DFT results

manganese telluride [P63/mmc] by DFT (PBEsol) => atomic volume 21 Å^3/atom; vs experiment: volume = 25.25 Å³/atom (diffraction)
ordered In0.2Ga0.8As [R3m], at 8 GPa by DFT (PBEsol) => lattice parameter a 3.928 Å, c-axis length 48.34 Å, mass per unit volume 5.927 g/cm3, nearest-neighbor distance averaged over all atoms 2.387 Å, smallest first-neighbour distance of indium 2.492 Å, maximum first-shell bond length around indium 2.538 Å
Hf3Co3GeSi2 [P-6] by SevenNet-l3i5 (machine-learned potential) => wavenumber of the lowest-lying optical phonon at the Brillouin zone centre (negative if imaginary) 74.60 cm⁻¹
GeSi2 [P3m1] by GFN1-xTB (tight binding) => Hill-averaged shear modulus GH 42.07 GPa, modulus of elasticity (Hill average) 107.4 GPa, single-crystal elastic constant C11 142.6 GPa, single-crystal elastic constant C12 52.53 GPa, single-crystal elastic constant C13 45.32 GPa, single-crystal elastic constant C33 149.7 GPa
β-silicon nitride [P63/m], +1.5% uniaxial strain along [0001] by PET-OMAD-S+D3(BJ) (machine-learned potential) => total energy per atom referenced to zero strain 3.356 meV atom⁻¹, σ (uniaxial, tension positive) 6.742 GPa
hcp niobium by DFT (PBE) => near-Fermi-level density of states (DOS, window half-width ≈ 0.2 eV) 1.411 states/eV per atom
zinc metasilicate [C2/m], +2% uniaxial strain along [010] by DFT (PBE) => atomic volume 10 Å^3/atom; vs experiment: unstrained ZnSiO3 (C2/c): volume = 11.05 Å³/atom (diffraction)
ZnLi [R-3m] by DFT (PBEsol) => near-Fermi-level density of states (DOS, window half-width ≈ 0.2 eV) 0.333 states/eV per atom, average Fermi velocity 9.713 10⁵ m/s